Relaxed structures from a DFT study of Fe on Zr's site in PbZrO3 (Pbam)

They can include metastable forms and reference structures, such as a clean host or a free molecule. Learned potentials proposed many of the starting structures, and made any amorphous part.

A periodic cell (FeO48Pb16Zr15, charge -2, atomic moments summing to 3.9 μB), relaxed in r2SCAN with forces of up to 0.26 eV/Å left:
80
Lattice="-5.9157 0 8.2202 5.9157 0 8.2202 0 11.8259 0" pbc="T T T"
O -0.189 9.02 1.776
O 0.238 2.742 1.923
Fe 1.37 4.389 2.023
O 0.121 6.103 2.142
Zr -1.429 7.374 2.056
O -0.034 11.794 2.422
Pb 1.159 1.674 3.924
Pb 1.658 7.154 3.965
O -1.335 1.815 4.112
Pb -1.782 4.478 4.131
O -1.583 7.738 4.109
O 1.287 9.976 4.111
Pb -1.145 10.409 4.09
O 1.611 4.12 4.154
O -2.944 5.898 5.749
O 2.907 5.965 5.831
O -0.086 11.733 5.858
O -3.011 0.044 5.999
O -0.033 5.881 6.008
O 2.963 0.005 6.053
Zr 1.538 10.368 6.127
Zr -1.52 1.46 6.161
Zr 4.378 1.478 6.166
Zr 1.425 4.449 6.175
Zr -1.441 7.377 6.197
Zr -4.37 10.339 6.198
O -3.11 8.755 6.262
O 0.199 2.797 6.407
O -2.756 3.088 6.376
O 3.143 3.083 6.456
O 2.836 8.812 6.483
O -0.119 8.929 6.482
O -1.184 1.147 8.226
O 4.763 1.179 8.221
Pb 1.223 1.547 8.211
Pb 4.184 4.407 8.249
O -4.144 4.744 8.171
O 1.807 4.771 8.24
O 4.149 7.04 8.21
O -1.783 7.068 8.221
Pb 1.76 7.469 8.174
Pb -1.176 10.289 8.172
Pb 4.699 10.273 8.191
O -4.719 10.708 8.218
O 1.175 10.715 8.218
Pb -4.682 1.604 8.275
Pb -1.847 4.363 8.288
Pb -4.272 7.153 8.476
O 0.205 2.818 10.044
O 3.151 3.08 10.013
O 2.769 8.758 10.021
O -0.173 9.007 9.983
O -2.712 3.083 10.11
O -3.143 8.734 10.096
Zr -1.515 1.423 10.281
Zr 4.38 1.47 10.266
Zr 1.429 4.455 10.288
Zr -1.406 7.396 10.28
Zr -4.383 10.343 10.277
Zr 1.523 10.369 10.272
O -3.003 0.032 10.413
O 2.952 0.003 10.418
O -0.01 5.894 10.399
O -2.998 5.959 10.539
O 3.004 5.885 10.642
O -0.008 11.813 10.666
Pb -1.962 4.376 12.113
O -1.343 1.835 12.339
O 1.666 4.054 12.318
O -1.549 7.725 12.317
O 1.305 9.984 12.325
Pb 1.161 1.46 12.399
Pb 1.841 7.434 12.405
Pb -1.134 10.336 12.397
O -0.017 11.809 13.997
O 0.025 5.94 14.272
Zr -1.449 7.355 14.345
Zr 1.416 4.456 14.372
O 0.216 2.792 14.58
O -0.21 9.03 14.583

A periodic cell (FeO48Pb16Zr15, atomic moments summing to 3.9 μB), relaxed in r2SCAN with forces of up to 0.23 eV/Å left:
80
Lattice="-5.9157 0 8.2202 5.9157 0 8.2202 0 11.8259 0" pbc="T T T"
O -0.165 8.977 1.787
O 0.29 3.069 1.891
Fe 1.385 4.521 2.067
Zr -1.451 7.402 2.052
O -0.112 5.857 2.256
O 0.051 0.101 2.381
Pb -1.609 4.47 3.833
O 1.53 4.211 3.975
Pb 1.15 1.537 4.074
O -1.298 1.87 4.105
Pb 1.73 7.259 4.063
O -1.689 7.733 4.118
O 1.325 9.989 4.112
Pb -1.125 10.32 4.253
O 0.062 0.051 5.782
O 2.907 5.932 5.833
O -2.96 5.879 5.9
O 0.047 5.973 5.987
O -2.82 11.716 6.01
O 3.037 11.784 6.037
Zr 1.429 4.458 6.143
Zr -1.529 1.504 6.153
Zr 4.419 1.493 6.171
Zr -1.435 7.338 6.179
Zr -4.355 10.387 6.185
Zr 1.569 10.376 6.155
O 3.099 3.068 6.254
O -0.263 9.068 6.33
O 0.163 2.84 6.366
O -3.213 8.668 6.36
O -2.887 2.98 6.527
O 2.784 8.751 6.464
O -1.134 1.117 8.211
Pb 1.232 1.554 8.151
Pb 4.221 4.389 8.199
O 1.755 4.664 8.199
O 4.14 7.003 8.215
O -1.787 7.078 8.223
Pb 1.775 7.443 8.206
Pb -1.21 10.306 8.203
Pb 4.741 10.266 8.184
O -4.695 10.612 8.215
O 1.152 10.68 8.214
O 4.709 1.323 8.252
Pb -4.645 1.793 8.296
Pb -1.835 4.393 8.326
Pb -4.194 7.405 8.272
O -4.245 4.606 8.383
O 2.829 8.793 9.937
O -3.143 8.713 10.048
O -0.126 8.913 10.03
O 0.301 2.716 10.076
O -2.659 3.067 10.135
O 3.255 3.195 10.155
Zr -1.491 1.391 10.269
Zr 4.354 1.424 10.283
Zr 1.407 4.469 10.275
O -0.181 5.76 10.349
Zr -1.424 7.411 10.267
Zr 1.54 10.344 10.279
Zr -4.379 10.362 10.284
O 2.909 0.064 10.402
O -2.912 11.777 10.433
O -3.182 5.837 10.496
O 2.871 5.965 10.611
O 0 11.754 10.693
Pb -1.876 4.312 12.147
Pb 1.167 1.522 12.271
O -1.254 1.832 12.327
O 1.51 4.101 12.339
O -1.679 7.621 12.302
O 1.379 9.952 12.327
Pb -1.134 10.366 12.428
Pb 1.793 7.412 12.47
O 0.021 11.811 14.014
Zr 1.448 4.442 14.339
O 0.043 5.94 14.335
Zr -1.445 7.331 14.361
O -0.228 9.005 14.571
O 0.171 2.841 14.653

A periodic cell (FeO48Pb16Zr15, charge +2), relaxed in r2SCAN with forces of up to 0.13 eV/Å left:
80
Lattice="-5.9157 0 8.2202 5.9157 0 8.2202 0 11.8259 0" pbc="T T T"
O -0.125 8.951 1.749
O 0.408 3.095 1.841
Fe 1.431 4.543 2.08
O 0.116 5.761 2.209
O 0.038 0.097 2.414
O 1.509 4.19 3.947
Pb -1.697 4.485 3.937
Pb 1.113 1.601 4.017
O -1.327 1.92 4.093
Pb 1.792 7.332 4.104
O -1.622 7.69 4.106
O 1.33 9.923 4.105
Pb -1.142 10.333 4.26
O 0.084 0.084 5.745
O 2.948 5.917 5.756
O -2.871 5.811 5.859
O 0.123 6.051 6.021
O -2.805 11.704 6.005
O 3.063 11.766 6.03
Zr -1.531 1.51 6.154
Zr 4.405 1.504 6.174
Zr 1.427 4.464 6.151
Zr -1.418 7.357 6.187
Zr -4.363 10.385 6.178
Zr 1.56 10.39 6.161
O 3.11 3.1 6.275
O -3.262 8.614 6.337
O -0.294 9.108 6.34
O 0.133 2.886 6.365
O 2.736 8.71 6.406
O -2.903 2.978 6.565
O -1.167 1.15 8.215
Pb 1.19 1.566 8.18
Pb 4.216 4.385 8.247
O 1.778 4.71 8.19
O -1.8 7.05 8.227
O 4.165 7.008 8.204
Pb 1.759 7.424 8.186
Pb -1.232 10.35 8.224
Pb 4.734 10.287 8.189
O -4.707 10.697 8.21
O 1.16 10.693 8.207
O 4.737 1.31 8.258
Pb -4.662 1.708 8.264
Pb -1.837 4.406 8.315
Pb -4.195 7.343 8.308
O -4.234 4.778 8.394
O -3.139 8.719 10.028
O 2.869 8.779 9.982
O -0.107 8.921 9.99
O 0.23 2.788 10.059
O -2.811 3.153 10.145
O 3.232 3.151 10.107
Zr 4.307 1.396 10.284
Zr -1.543 1.461 10.278
Zr 1.415 4.475 10.277
Zr -1.392 7.425 10.262
Zr 4.443 7.439 10.263
Zr 1.508 10.338 10.284
Zr -4.379 10.368 10.277
O -2.97 0.023 10.446
O 2.88 0.054 10.41
O -0.115 5.816 10.375
O -3.153 5.817 10.559
O 2.993 5.896 10.572
O -0.039 11.791 10.643
Pb -1.892 4.359 12.201
Pb 1.141 1.505 12.273
O -1.283 1.857 12.326
O 1.603 4.106 12.342
O -1.678 7.679 12.293
O 1.355 9.963 12.325
Pb -1.177 10.401 12.439
Pb 1.791 7.426 12.502
O 0.039 0.022 14.003
O 0.105 6.005 14.275
Zr 1.451 4.452 14.36
Zr -1.426 7.351 14.36
O -0.254 9.051 14.567
O 0.178 2.856 14.657

A periodic cell (FeO48Pb16Zr15, charge +2, atomic moments summing to 2 μB), relaxed in r2SCAN with forces of up to 0.14 eV/Å left:
80
Lattice="-5.9157 0 8.2202 5.9157 0 8.2202 0 11.8259 0" pbc="T T T"
O 0.317 3.13 1.808
O -0.153 8.952 1.761
Zr -1.396 7.344 2.043
Fe 1.471 4.481 2.068
O 0.141 5.816 2.187
O 0.045 0.096 2.396
O 1.542 4.187 3.92
Pb -1.722 4.424 4.013
Pb 1.777 7.275 4.03
Pb 1.134 1.531 4.107
O -1.318 1.89 4.101
O -1.613 7.685 4.095
O 1.321 9.944 4.106
Pb -1.137 10.294 4.236
O 0.026 0.024 5.775
O 2.897 5.948 5.751
O -2.95 5.875 5.862
O 0.028 5.938 5.987
O -2.895 11.766 5.981
O 2.993 11.813 6.025
Zr -1.548 1.484 6.159
Zr 4.392 1.482 6.177
O 3.149 3.132 6.237
Zr 1.426 4.457 6.172
Zr -1.416 7.351 6.185
Zr -4.374 10.361 6.175
Zr 1.556 10.36 6.17
O 0.189 2.824 6.344
O -3.182 8.685 6.326
O -0.243 9.053 6.354
O -2.833 3.042 6.513
O 2.799 8.758 6.498
O -1.186 1.154 8.221
Pb 1.172 1.542 8.208
O 1.763 4.705 8.19
O -1.791 7.042 8.224
O 4.162 6.987 8.216
Pb 1.795 7.426 8.235
Pb 4.711 10.238 8.196
Pb -1.227 10.319 8.215
O -4.718 10.694 8.209
O 1.151 10.703 8.219
O 4.726 1.322 8.26
Pb -4.692 1.664 8.293
Pb 4.246 4.345 8.264
Pb -1.802 4.402 8.305
Pb -4.184 7.365 8.274
O -4.198 4.746 8.394
O 0.171 2.817 10.04
O -3.157 8.703 10.04
O 2.841 8.741 10.004
O -0.144 8.945 9.999
O -2.873 3.148 10.135
O 3.19 3.12 10.107
Zr -1.543 1.447 10.288
Zr 4.307 1.392 10.306
Zr 1.421 4.446 10.282
Zr -1.399 7.401 10.265
Zr 1.519 10.321 10.279
Zr -4.388 10.362 10.267
O 2.895 0.025 10.421
O -0.052 5.864 10.381
O -2.945 11.812 10.437
O -3.097 5.831 10.555
O 2.98 5.898 10.593
O -0.039 11.808 10.646
Pb 1.135 1.474 12.331
O -1.299 1.852 12.325
O 1.601 4.086 12.348
Pb -1.854 4.371 12.266
O -1.683 7.683 12.299
O 1.321 9.958 12.317
Pb 1.839 7.399 12.412
Pb -1.177 10.384 12.382
O -0.007 11.821 13.985
O 0.006 5.901 14.284
Zr 1.444 4.437 14.368
Zr -1.434 7.349 14.358
O 0.212 2.803 14.642
O -0.214 8.998 14.608

A periodic cell (FeO48Pb16Zr15, charge +4, atomic moments summing to 2 μB), relaxed in r2SCAN with forces of up to 0.17 eV/Å left:
80
Lattice="-5.9157 0 8.2202 5.9157 0 8.2202 0 11.8259 0" pbc="T T T"
O -0.074 8.935 1.8
O 0.428 2.81 1.866
Fe 1.458 4.412 2.042
O 0.014 5.473 2.232
O -0.051 0.039 2.467
Pb 1.037 1.551 3.719
Pb -1.615 4.497 3.889
O 1.525 3.694 4.032
O -1.253 1.956 4.052
O -1.64 7.698 4.099
O 1.349 9.78 4.114
Pb -1.217 10.291 4.227
Pb 1.818 7.353 4.29
O 0.402 0.325 5.482
O 2.969 5.865 5.713
O 0.207 6.114 5.841
O -2.892 5.859 5.963
O -2.654 11.656 6.002
Zr -1.51 1.579 6.132
O 3.213 11.635 6.068
Zr 4.401 1.522 6.171
Zr 1.458 4.398 6.184
Zr -1.405 7.376 6.177
Zr -4.3 10.427 6.164
Zr 1.591 10.406 6.158
O -3.22 8.643 6.334
O 2.687 8.653 6.341
O -0.325 9.199 6.317
O 3.025 3.009 6.399
O -2.922 2.965 6.456
O 0.001 3.012 6.533
Pb 4.733 10.367 8.146
O -1.236 1.12 8.21
O 4.737 1.2 8.245
Pb -4.64 1.637 8.16
Pb 1.19 1.569 8.217
O 1.727 4.779 8.191
O -1.749 7.047 8.231
O 4.165 7.023 8.203
Pb -4.171 7.397 8.22
Pb 1.736 7.431 8.215
Pb -1.259 10.347 8.203
O -4.645 10.677 8.233
O 1.146 10.714 8.16
Pb -1.738 4.424 8.259
Pb 4.263 4.431 8.256
O -4.248 4.704 8.496
O -3.036 8.831 9.995
O 2.904 8.84 9.972
O -0.036 8.876 10.001
O 0.178 2.798 10.062
O -2.769 3.234 10.132
O 3.198 3.188 10.105
Zr 4.257 1.446 10.22
Zr 4.406 7.477 10.248
Zr -1.553 1.492 10.286
Zr 1.399 4.512 10.266
Zr -1.386 7.475 10.267
Zr -4.407 10.294 10.283
Zr 1.483 10.365 10.276
O 2.808 0.12 10.371
O -0.206 5.778 10.373
O 2.936 5.956 10.563
O -0.129 11.778 10.592
O -3.283 0.335 10.791
O -3.317 5.786 10.784
Pb 1.139 1.527 12.236
Pb -1.769 4.399 12.171
O -1.269 1.85 12.338
O 1.491 4.147 12.336
O -1.707 7.668 12.307
O 1.426 10.024 12.316
Pb 1.79 7.458 12.515
Pb -1.187 10.414 12.535
O 0.131 0.069 14.043
Zr 1.453 4.445 14.311
O 0.117 6.023 14.332
Zr -1.39 7.367 14.385
O -0.239 9.078 14.529
O 0.103 2.923 14.703

A periodic cell (FeO48Pb16Zr15, charge -4, atomic moments summing to 3.9 μB), relaxed in r2SCAN with forces of up to 0.13 eV/Å left:
80
Lattice="-5.9157 0 8.2202 5.9157 0 8.2202 0 11.8259 0" pbc="T T T"
O -0.167 9.045 1.876
O 0.216 2.673 2.15
Zr -1.424 7.403 2.07
O -0.003 5.963 2.27
O -0.094 11.796 2.457
Pb 1.265 1.636 3.858
Pb -1.712 4.448 3.921
Pb 1.483 6.938 4.037
O -1.595 1.804 4.146
O 1.667 4.333 4.112
O -1.499 7.75 4.111
O 1.284 10.031 4.13
Pb -1.122 10.392 4.097
O -2.897 5.906 5.751
O -0.089 11.758 5.843
O 2.972 5.978 5.89
O 0.054 5.95 5.954
O -3.007 0.034 6.068
O 2.939 0.025 6.107
Zr 4.392 1.475 6.139
Zr 1.537 10.368 6.139
Zr -1.528 1.46 6.163
Zr -4.425 4.41 6.218
Zr 1.418 4.399 6.204
Zr -1.421 7.401 6.178
O -3.089 8.751 6.21
Zr -4.358 10.346 6.229
O 0.201 2.777 6.253
O 3.148 3.122 6.331
O 2.874 8.837 6.514
O -0.077 8.945 6.493
O -2.827 3.052 6.562
O -1.117 1.151 8.225
O 4.701 1.404 8.22
Pb 1.235 1.461 8.189
O -5.134 4.027 8.182
Pb 4.285 4.396 8.216
O 1.667 4.699 8.242
O 4.252 7.078 8.239
O -1.657 7.18 8.232
Pb 1.762 7.488 8.206
Pb 4.737 10.233 8.214
O -4.684 10.624 8.248
O 1.179 10.796 8.216
Pb -4.716 1.75 8.309
Pb -1.851 4.513 8.289
Pb -1.163 10.245 8.259
Pb -4.148 6.859 8.426
O 0.019 8.886 9.866
O 2.863 8.843 9.954
O -2.729 3.116 10.103
O 3.236 3.21 10.111
Fe -4.433 4.466 10.051
O 0.29 2.696 10.227
O -2.856 8.979 10.197
O 2.853 0.084 10.331
Zr -1.526 1.427 10.255
Zr 4.37 1.477 10.303
Zr 1.402 4.448 10.278
Zr -1.376 7.443 10.34
Zr -4.346 10.308 10.279
Zr 1.524 10.369 10.302
O -3.142 0.168 10.412
O -0.02 5.87 10.48
O -2.957 6.046 10.582
O 2.929 5.971 10.631
O -0.178 11.646 10.567
Pb -1.94 4.347 12.16
O -1.476 1.727 12.295
O 1.718 4.071 12.347
O 1.276 10.007 12.329
Pb 1.202 1.61 12.391
O -1.307 7.76 12.365
Pb 1.748 7.359 12.502
Pb -1.156 10.354 12.455
O -0.063 11.769 14.074
O 0.222 2.722 14.227
O 0.161 6.009 14.315
Zr -1.412 7.358 14.38
O -0.194 9.046 14.631

A periodic cell (FeO48Pb16Zr15, charge -3, atomic moments summing to 3.2 μB), relaxed in r2SCAN:
80
Lattice="-5.9157 0 8.2202 5.9157 0 8.2202 0 11.8259 0" pbc="T T T"
O -0.282 9.073 1.86
O 0.134 2.692 2.053
O 0.256 6.208 2.137
Zr -1.391 7.351 2.051
O -0.037 11.751 2.393
Pb 1.3 1.88 3.839
Pb 1.673 7.24 3.936
Pb -1.157 10.416 4.021
O -1.504 1.794 4.144
O -1.596 7.626 4.127
O 1.31 9.988 4.117
O 1.73 4.097 4.218
Pb -1.759 4.465 4.178
O 2.968 5.926 5.857
O -0.158 11.659 5.923
O -3.081 0.095 5.989
O -2.942 5.845 5.965
O -0.025 5.872 6.034
Zr 1.532 10.365 6.126
O 2.939 11.817 6.127
Zr -1.503 1.455 6.172
Zr 4.371 1.474 6.161
Zr 1.429 4.454 6.218
Zr -1.425 7.387 6.209
O -3.065 8.791 6.245
Zr -4.388 10.336 6.211
O 0.22 2.768 6.37
O -2.766 3.088 6.498
O 3.158 3.099 6.511
O 2.826 8.795 6.479
O -0.075 8.884 6.486
O -4.839 4.184 8.129
Pb -1.181 10.331 8.117
O -1.142 1.088 8.229
O 4.708 1.223 8.218
Pb 1.248 1.542 8.219
O 4.168 7.082 8.23
Pb 1.744 7.459 8.179
Pb 4.713 10.339 8.23
O -4.714 10.58 8.228
O 1.178 10.684 8.243
Pb -1.777 4.41 8.281
Pb 4.208 4.382 8.321
O 1.761 4.805 8.264
O -1.722 7.168 8.266
Pb -4.619 1.857 8.391
Pb -4.225 7.286 8.396
Fe -4.137 4.807 9.795
O -2.852 2.944 9.938
O 3.035 2.978 9.966
O 0.107 2.899 10.052
O -3.277 8.592 10.146
O 2.674 8.641 10.143
O -0.253 9.096 10.058
Zr -1.5 1.452 10.294
Zr 4.379 1.466 10.281
Zr 1.434 4.442 10.299
Zr -1.368 7.413 10.319
Zr -4.388 10.37 10.282
Zr 1.509 10.373 10.282
O -2.898 11.731 10.339
O 0.136 6.032 10.439
O 3.031 11.692 10.432
O 3.136 5.759 10.593
O 0.052 0.037 10.7
O -2.812 5.892 10.773
O -1.651 1.754 12.315
O 1.768 4.068 12.317
Pb 1.843 7.528 12.325
O -1.534 7.786 12.349
O 1.286 9.944 12.338
Pb -1.169 10.383 12.348
Pb -1.889 4.404 12.359
Pb 1.32 1.433 12.538
O -0.044 11.786 13.969
O 0.196 2.722 14.243
O -0.002 5.929 14.218
Zr 1.38 4.455 14.341
Zr -1.437 7.402 14.367
O -0.193 9.032 14.604

A periodic cell (FeO48Pb16Zr15, charge -3, atomic moments summing to 4.5 μB), relaxed in r2SCAN:
80
Lattice="-5.9157 0 8.2202 5.9157 0 8.2202 0 11.8259 0" pbc="T T T"
O -0.154 9.021 1.769
O 0.215 2.753 1.898
O 0.145 6.141 1.967
Fe 1.384 4.382 2.055
O -0.034 11.822 2.468
Pb 1.129 1.501 3.931
Pb 1.353 6.976 3.956
O -1.352 1.859 4.103
Pb -1.638 4.449 4.069
O 0.911 4.624 4.139
O -1.288 7.57 4.113
O 1.275 10.03 4.115
Pb -1.118 10.31 4.184
O 0.021 0.034 5.761
O -2.846 5.844 5.801
O 3.033 5.877 5.828
O -2.914 11.784 5.97
O 3 11.799 6.044
Zr 1.495 4.393 6.104
O -3.153 8.7 6.126
Zr 1.565 10.331 6.15
Zr -1.521 1.461 6.153
Zr 4.398 1.457 6.175
Zr -1.441 7.353 6.21
Zr -4.365 10.356 6.2
O 0.174 6.078 6.339
O 2.849 8.783 6.345
O 0.153 2.861 6.425
O -2.825 3.034 6.411
O -0.214 9.061 6.416
O 3.072 2.984 6.549
O -1.196 1.114 8.211
O 4.75 1.129 8.234
Pb 1.238 1.538 8.184
O -4.11 4.757 8.189
O 1.845 4.806 8.213
O 4.158 7.076 8.196
O -1.791 7.161 8.228
Pb 1.576 7.221 8.156
Pb -1.198 10.242 8.234
Pb 4.712 10.238 8.211
O -4.69 10.7 8.22
O 1.186 10.711 8.21
Pb -4.689 1.634 8.298
Pb -1.813 4.384 8.284
Pb 4.184 4.406 8.283
Pb -4.357 7.109 8.454
O 0.214 2.803 10.014
O -2.737 3.06 10.034
O 3.13 3.073 10.01
O -0.156 9.015 9.954
O -3.031 8.824 10.144
O 2.86 8.813 10.134
O 0.137 6.038 10.157
Zr -1.531 1.417 10.257
Zr 4.354 1.443 10.267
Zr 1.416 4.459 10.296
Zr -1.441 7.38 10.304
Zr 4.419 7.389 10.266
Zr -4.375 10.299 10.287
Zr 1.523 10.315 10.265
O 2.882 0.045 10.445
O -3.056 0.084 10.437
O -2.962 5.952 10.55
O 3.056 5.84 10.572
O -0.014 11.817 10.657
Pb -1.943 4.296 12.134
Pb 1.147 1.43 12.268
O -1.308 1.815 12.335
O 1.563 4.125 12.315
O -1.227 7.728 12.327
O 1.229 9.966 12.326
Pb -1.149 10.264 12.421
Pb 1.607 7.398 12.578
O 0.049 0.031 14.005
O 0.213 6.101 14.336
Zr 1.442 4.426 14.36
Zr -1.487 7.358 14.359
O -0.218 9.078 14.611
O 0.122 2.893 14.665

A periodic cell (FeO48Pb16Zr15, charge -1, atomic moments summing to 4.8 μB), relaxed in r2SCAN with forces of up to 0.17 eV/Å left:
80
Lattice="-5.9157 0 8.2202 5.9157 0 8.2202 0 11.8259 0" pbc="T T T"
O -0.15 8.957 1.77
O 0.25 2.823 1.909
Fe 1.331 4.469 2.055
O 0.039 5.913 2.131
Zr -1.426 7.356 2.058
O -0.027 11.801 2.404
Pb 1.155 1.683 3.944
Pb 1.776 7.276 4.023
O -1.323 1.822 4.104
O 1.594 4.147 4.059
Pb -1.794 4.47 4.137
O -1.605 7.712 4.107
O 1.305 9.978 4.109
Pb -1.133 10.418 4.102
O -2.964 5.896 5.798
O 2.898 5.966 5.822
O -0.079 11.735 5.855
O -2.989 0.031 5.99
O 2.975 0.002 6.043
O -0.045 5.872 6.009
Zr 1.547 10.379 6.137
Zr -1.519 1.47 6.157
Zr 4.381 1.483 6.165
Zr 1.421 4.463 6.151
Zr -1.427 7.377 6.189
Zr -4.363 10.347 6.191
O -3.127 8.732 6.296
O 0.214 2.793 6.354
O -2.766 3.089 6.397
O 3.142 3.098 6.373
O 2.818 8.79 6.466
O -0.123 8.934 6.47
O -1.179 1.168 8.221
O 4.756 1.212 8.224
Pb 1.22 1.568 8.2
Pb 4.165 4.401 8.224
O 1.778 4.736 8.214
O 4.144 7.024 8.214
O -1.788 7.063 8.223
Pb 1.754 7.476 8.183
Pb -1.165 10.293 8.177
Pb 4.719 10.265 8.208
O -4.717 10.69 8.216
O 1.184 10.71 8.222
Pb -4.681 1.634 8.275
Pb -1.836 4.365 8.322
O -4.191 4.673 8.265
Pb -4.198 7.252 8.415
O 0.202 2.811 10.042
O 3.148 3.091 10.031
O 2.809 8.756 10.012
O -0.149 8.975 9.991
O -2.741 3.093 10.144
O -3.137 8.733 10.078
Zr -1.511 1.435 10.28
Zr 4.369 1.471 10.265
Zr 1.424 4.452 10.286
Zr -1.402 7.389 10.274
Zr -4.374 10.359 10.273
Zr 1.541 10.359 10.277
O -2.98 0.021 10.418
O 2.951 0.016 10.42
O -0.047 5.864 10.399
O -3.038 5.941 10.523
O 2.966 5.898 10.637
O -0.013 11.796 10.658
Pb -1.918 4.376 12.136
O -1.316 1.835 12.334
O 1.634 4.07 12.335
O -1.632 7.703 12.317
O 1.322 9.98 12.325
Pb 1.169 1.472 12.389
Pb 1.831 7.425 12.421
Pb -1.13 10.36 12.393
O -0.016 11.804 13.993
O 0.018 5.928 14.29
Zr 1.416 4.45 14.391
Zr -1.436 7.358 14.367
O 0.221 2.786 14.591
O -0.204 9.015 14.589

A periodic cell (FeO48Pb16Zr15, charge +1, atomic moments summing to 2.9 μB), relaxed in r2SCAN:
80
Lattice="-5.9157 0 8.2202 5.9157 0 8.2202 0 11.8259 0" pbc="T T T"
O -0.13 8.932 1.771
O 0.315 3.073 1.879
Zr -1.424 7.371 2.039
Fe 1.454 4.481 2.071
O 0.067 5.745 2.191
O 0.019 0.075 2.393
Pb -1.599 4.406 3.839
O 1.515 4.217 3.943
Pb 1.149 1.526 4.059
O -1.315 1.881 4.101
Pb 1.747 7.263 4.081
O -1.62 7.661 4.101
O 1.319 9.993 4.112
Pb -1.133 10.312 4.271
O 0.044 0.048 5.795
O 2.941 5.908 5.788
O -2.939 5.864 5.93
O 0.082 5.987 6.028
O -2.851 11.736 5.998
O 3.034 11.779 6.029
Zr -1.545 1.502 6.155
Zr 4.402 1.489 6.169
O 3.108 3.087 6.24
Zr 1.429 4.447 6.158
Zr -1.416 7.337 6.182
Zr -4.362 10.378 6.179
Zr 1.565 10.371 6.161
O -3.204 8.667 6.318
O -0.26 9.07 6.343
O 0.142 2.858 6.36
O -2.891 2.999 6.534
O 2.77 8.729 6.453
O -1.188 1.161 8.225
Pb 1.175 1.542 8.177
Pb 4.243 4.359 8.212
O 1.763 4.67 8.189
O 4.164 6.998 8.215
O -1.782 7.055 8.225
Pb 1.776 7.427 8.21
Pb 4.739 10.246 8.195
Pb -1.211 10.324 8.204
O -4.704 10.646 8.21
O 1.161 10.684 8.219
O 4.697 1.311 8.252
Pb -4.668 1.741 8.274
Pb -1.831 4.426 8.313
Pb -4.186 7.382 8.266
O -4.238 4.672 8.434
O -3.118 8.737 10.033
O 2.872 8.771 9.996
O -0.118 8.92 10.005
O 0.215 2.78 10.059
O -2.856 3.146 10.166
O 3.237 3.166 10.156
Zr -1.544 1.446 10.286
Zr 4.324 1.394 10.283
Zr 1.413 4.466 10.271
Zr -1.413 7.41 10.27
Zr 1.523 10.318 10.279
Zr -4.377 10.353 10.28
O -2.967 0.012 10.441
O 2.871 0.059 10.416
O -0.108 5.817 10.356
O -3.13 5.83 10.537
O 2.951 5.915 10.58
O -0.049 11.791 10.642
Pb -1.859 4.381 12.228
Pb 1.142 1.484 12.258
O -1.284 1.846 12.321
O 1.539 4.111 12.339
O -1.665 7.649 12.304
O 1.332 9.968 12.318
Pb -1.163 10.374 12.423
Pb 1.828 7.412 12.47
O 0.019 0.007 13.998
Zr 1.452 4.435 14.327
O 0.05 5.944 14.31
Zr -1.43 7.343 14.362
O -0.235 9.024 14.579
O 0.156 2.855 14.668

A periodic cell (FeO48Pb16Zr15, charge +3, atomic moments summing to 2.9 μB), relaxed in r2SCAN with forces of up to 0.19 eV/Å left:
80
Lattice="-5.9157 0 8.2202 5.9157 0 8.2202 0 11.8259 0" pbc="T T T"
O -0.091 8.954 1.842
O 0.437 2.799 1.884
O 0.071 5.467 2.237
O -0.056 0.063 2.467
Pb 1.042 1.557 3.734
Pb -1.6 4.495 3.875
O 1.565 3.707 4.035
O -1.253 1.966 4.056
Pb 1.728 7.324 4.15
O -1.613 7.688 4.106
O 1.316 9.957 4.122
Pb -1.181 10.281 4.213
O 0.401 0.394 5.535
O 2.966 5.847 5.75
O -2.918 5.874 5.957
O 0.13 6.035 5.974
O -2.666 11.671 6.007
Zr -1.502 1.582 6.135
Zr 1.601 10.402 6.133
O 3.218 11.643 6.079
Zr 4.399 1.525 6.171
Zr 1.454 4.416 6.2
Zr -1.406 7.359 6.179
Zr -4.299 10.427 6.169
O -3.235 8.644 6.328
O -0.313 9.184 6.318
O -2.912 2.979 6.447
O 3.018 2.985 6.409
O 2.72 8.696 6.381
O 0.001 3.016 6.563
Pb 4.736 10.356 8.124
O -1.232 1.108 8.21
O 4.74 1.208 8.246
Pb -4.635 1.637 8.171
Pb 1.198 1.557 8.181
Pb -1.73 4.43 8.247
Pb 4.257 4.445 8.249
O 1.766 4.777 8.207
O 4.167 7.016 8.21
O -1.783 7.071 8.235
Pb -4.179 7.392 8.218
Pb 1.723 7.431 8.178
Pb -1.248 10.334 8.199
O -4.65 10.673 8.234
O 1.12 10.734 8.161
O -4.261 4.66 8.451
O 2.886 8.84 9.97
O -0.057 8.885 9.99
O 0.187 2.798 10.06
O -2.774 3.195 10.097
O 3.219 3.198 10.12
O -3.067 8.808 10.053
Zr 4.26 1.447 10.221
Fe -4.415 4.396 10.236
Zr 4.376 7.493 10.244
Zr -1.545 1.491 10.278
Zr 1.41 4.503 10.274
Zr -1.392 7.455 10.274
Zr -4.405 10.313 10.31
Zr 1.468 10.373 10.273
O 2.812 0.115 10.369
O -0.163 5.796 10.35
O 2.961 5.944 10.581
O -0.129 11.775 10.602
O -3.228 5.731 10.669
O -3.28 0.354 10.773
Pb 1.132 1.531 12.249
Pb -1.796 4.403 12.174
O -1.272 1.854 12.336
O 1.493 4.146 12.34
O -1.666 7.631 12.301
O 1.405 10.025 12.313
Pb 1.767 7.446 12.548
Pb -1.175 10.389 12.54
O 0.125 0.062 14.038
Zr 1.446 4.444 14.321
O 0.112 6.027 14.329
Zr -1.433 7.354 14.359
O -0.247 9.074 14.521
O 0.111 2.907 14.68
